Computed values

Within EAM (force field), tetragonal PtPd$_3$Ni$_4$ (space group I4/mmm) (+3% equibiaxial strain in (001)) is found to have a volume per atom of 13.1 Å³ per atom. Within GGA-PBEsol, CuAgP2N4 (space group I-4) is found to have a volume per atom of 10.2 Å³ per atom. Within PET-OMat-S (machine-learned potential), TiAl3-type Pd$_3$In (-3% equibiaxial strain in (001)) is found to have a volume per atom of 16.2 Å³ per atom. Experimentally, unstrained Li2MoF6 (P42/mnm) has a volume of 11.21 Å³/atom (diffraction). Within WC, trigonal lithium hexafluoromolybdate(IV) (Li$_2$MoF$_6$) (space group P312) (-0.5% equibiaxial strain in (0001)) is found to have a volume per atom of 11.1 Å³ per atom. In the lab, C6H2Br2N2O (P212121) at ambient pressure shows a volume of 13.87 Å³/atom (200 K, diffraction). orthorhombic C$_6$H$_2$Br$_2$N$_2$O (space group P2$_1$2$_1$2$_1$) (at 1 GPa) was studied in r²SCAN+D3(BJ), where its volume per atom equals 13.1 Å³ per atom. monoclinic Hg$_3$Cu$_7$ (space group C2/m) (under uniaxial strain of +1.5% in the [001] direction) was studied in PET-OMAD-S (machine-learned potential), where its volume per atom equals 14.0 Å³ per atom. Within GGA-PBEsol, Fe5Co2Ni5 (space group C2/m) is found to have a volume per atom of 10.8 Å³ per atom. Within HSE, PuRhAl (space group P-62m) (remark: not the ground state; doubtful: it relaxed to a cell whose proportions differ from the given one's by over 8%) is found to have a volume per atom of 19.7 Å³ per atom. monoclinic Al$_2$B$_4$As$_3$PSb$_2$ (space group Cm) (under uniaxial strain of -1.5% in the [010] direction) was studied in r²SCAN, where its volume per atom equals 17.7 Å³ per atom. orthorhombic SrLaCuS$_3$ (space group Cmcm) (under uniaxial strain of +0.8% in the [010] direction) was studied in r²SCAN, where its volume per atom equals 23.9 Å³ per atom. orthorhombic La$_4$PtNi$_2$Pd (space group Pmm2) was studied in r²SCAN, where its volume per atom equals 24.2 Å³ per atom. Within GGA-PBEsol, CCrMo (space group P3m1) is found to have a volume per atom of 11.0 Å³ per atom. NbGeAs (space group P4/nmm) was studied in vdW-DF3-opt1, where its volume per atom equals 16.9 Å³ per atom. monoclinic NbVIr$_{10}$ (space group C2/m) was studied in r²SCAN, where its volume per atom equals 14.3 Å³ per atom. Within MACE-MPA-0 (machine-learned potential), rhombohedral AgCO$_3$ (space group R$\bar{3}$c) is found to have a volume per atom of 12.0 Å³ per atom. TiW2CrN4 (space group P3m1) (-1.2% biaxial strain in the (0001) plane) was studied in GGA-PBEsol, where its volume per atom equals 9.3 Å³ per atom. tetragonal Al$_2$CS (space group I$\bar{4}$2d) was studied in HSE, where its volume per atom equals 15.2 Å³ per atom. Within GGA-PBEsol, MgNiAg4Si2S8 (space group Amm2) is found to have a volume per atom of 20.0 Å³ per atom. Within MACE-MPA-0 (machine-learned potential), Hg4SSe2Te (space group Pmm2) (at 2 GPa) is found to have a volume per atom of 30.1 Å³ per atom. triclinic Sr$_4$As$_2$ClBr (space group P$\bar{1}$) was studied in GGA-PBEsol, where its volume per atom equals 30.6 Å³ per atom. Measurements on S (R-3) find a volume of 24.10 Å³/atom (diffraction). rhombohedral sulfur was studied in LDA, where its volume per atom equals 20.0 Å³ per atom. orthorhombic Mg$_3$ZnO$_4$ (space group Pmmm) (+1% equibiaxial strain in (100)) was studied in LDA, where its volume per atom equals 9.3 Å³ per atom. When PbS (Fm-3m) is measured, the volume is 25.86 Å³/atom (120 K, diffraction). rhombohedral lead sulfide (PbS) (space group R3m) was studied in GGA-PBEsol, where its volume per atom equals 31.0 Å³ per atom. trigonal Co$_3$CuMg$_2$ (space group P3m1) (at 4.5 GPa) was studied in PET-OMat-S (machine-learned potential), where its volume per atom equals 12.8 Å³ per atom. hexagonal neptunium trifluoride (NpF$_3$) (space group P6$_3$/m) was studied in r²SCAN, where its volume per atom equals 16.0 Å³ per atom. orthorhombic Li$_{12}$As$_2$BiP (space group Imm2) (under uniaxial strain of -3.6% in the [010] direction) was studied in PET-OMAD-S (machine-learned potential), where its volume per atom equals 16.0 Å³ per atom. orthorhombic Ru$_4$SiGe (space group Pmc2$_1$) was studied in MACE-MPA-0 (machine-learned potential), where its volume per atom equals 13.6 Å³ per atom. Within GGA-PBEsol, cubic Cu$_4$Al (space group P2$_1$3) (-2% equibiaxial strain in (110)) is found to have a volume per atom of 12.0 Å³ per atom. Within HSE, monoclinic Ti$_{10}$TaNb (space group C2/m) (+2.4% equibiaxial strain in (001)) is found to have a volume per atom of 17.7 Å³ per atom. monoclinic Ca$_2$RuRhO$_6$ (space group C2/m) was studied in mBEEF, where its volume per atom equals 11.3 Å³ per atom. tetragonal Mn$_4$HgO$_5$ (space group I4/m) (without spin polarization) was studied in r²SCAN, where its volume per atom equals 9.6 Å³ per atom. Within r²SCAN, La2Lu2SiGeO (space group Cmcm) is found to have a volume per atom of 23.2 Å³ per atom.